Calculated properties

rhombohedral lanthanum oxide fluoride (R3̄m) by r²SCAN -> a 4.049 Å, unit cell dimension c 20.22 Å, mass density 6.036 g/cm^3, mean distance to the closest neighbouring atom 2.466 Å, minimum nearest-neighbour distance 2.408 Å [measured: a = 4.051, c = 20.038 Å (γ); LaOF (phase not stated): density 6.02 g/cm³]
tetragonal hafnium titanate (HfTiO₄) (P4̄2₁m) by SevenNet-0 (machine-learned potential) -> atomic volume 11.7 Å^3/atom
cubic Al₃InP₄ (aluminum indium phosphide) (P4̄3m), neutral In vacancy defect, 32-atom supercell by rev-vdW-DF2 (remark: doubtful: the moment doesn't fit the electron count, so bands are partly filled on this k-mesh) -> total spin magnetic moment of the cell 1.889 μ_B, maximum spin magnetic moment on a single atom 0.169 μ_B
La3Sc (Imm2), (100) surface, 5.4 Å film by PBEsol -> WF 2.87 eV
rhombohedral bismuth iodide (R3̄), isolated sheet, number of layers: 2 by HSE06@PBE -> theoretical bandgap 3.14 eV [measured: BiI3 (6-layer polytype, R-3): band gap 2.8 eV (film, 1 layer, scanning tunnelling spectroscopy)]
rhombohedral KRb₂Au₃Sb₂ (potassium rubidium gold antimonide) (R3̄m) by PBEsol -> conduction-band effective mass 0.29 m0
Lu2Pt2BiSb (R3m), (11-20) surface, 9.2 Å film by PET-OMAD-S (machine-learned potential) -> E_surf 1.15 J m-2
TaW (Cmm2) by LDA (remark: doubtful: it includes the strain energy of another functional's geometry) -> formation enthalpy -0.06 eV per atom
trigonal HfRuP (hafnium ruthenium phosphide) (P31m), substitutional S on the P site (next to 6 Hf and 3 Ru), on 1 of 9 sublattice sites by r²SCAN -> mean density of states in a window of roughly ±0.4 eV centred on EF 0.445 states/eV per atom
CuSe2 (Pnnm), (100) surface, 10.1 Å film by PBE -> E_surf 0.37 J m-2
orthorhombic PdNiGe₂ (palladium nickel germanide) (Pmc2₁), (010) face, 11.9 Å thick layer by PET-OMat-S (machine-learned potential) -> E_surf 1.25 J m-2
monoclinic AlInGa₆P₂As₆ (Cm) by PBE+D3 -> formation enthalpy -0.38 eV per atom